r²SCAN run on Ni2GeO4F2 in #62 finished: formation energy per atom = -1.56 eV per atom
PET-MAD-S 1.6 (machine-learned potential) run on TaNb2CN2 in P-6m2 finished: formation energy per atom = -1.09 eV per atom
GGA-PBE run on V7Co6B2C6 in #175 finished: formation energy per atom = -0.11 eV per atom
rSCAN run on hafnium titanium oxide HfTiO4 in #7 (remark: doubtful: it includes the strain energy of another functional's geometry) finished: formation energy per atom = -3.64 eV per atom; vs observed: HfTiO4 (orthorhombic alpha-PbO2 type, disordered, Pbcn): formation enthalpy -2034 kJ/mol (powder, 298 K, oxide-melt solution calorimetry with tabulated oxide enthalpies)
RPBE run on lanthanum bismuth aluminum oxide LaBiAl2O6 in #123 finished: formation energy per atom = -2.46 eV per atom
MACE-MPA-0 (machine-learned potential) run on Ta2WCo9 intermetallic in #160 finished: formation energy per atom = -0.18 eV per atom
WC run on GeS in #194 (remark: doubtful: it includes the strain energy of another functional's geometry) finished: formation energy per atom = -0.19 eV per atom; vs observed: GeS (Pnma): formation enthalpy -69 kJ/mol (298 K)
r²SCAN run on Al3NAs2 in #156 finished: formation energy per atom = -0.56 eV per atom
GGA-PBEsol run on Y2O3 in R-3c finished: formation energy per atom = -3.65 eV per atom; vs observed: Y2O3 (C-type (bcc), Ia-3): formation enthalpy -1906 kJ/mol (298.15 K)
GGA-PBE run on tin lead silicide Sn3Pb3Si2 in #156 finished: formation energy per atom = 0.27 eV per atom
SevenNet-0 (machine-learned potential) run on tantalum boride Ta5B6 in #65 finished: formation energy per atom = -0.82 eV per atom
rev-vdW-DF2 run on WVP2Br2 in #187 (remark: doubtful) finished: formation energy per atom = -0.32 eV per atom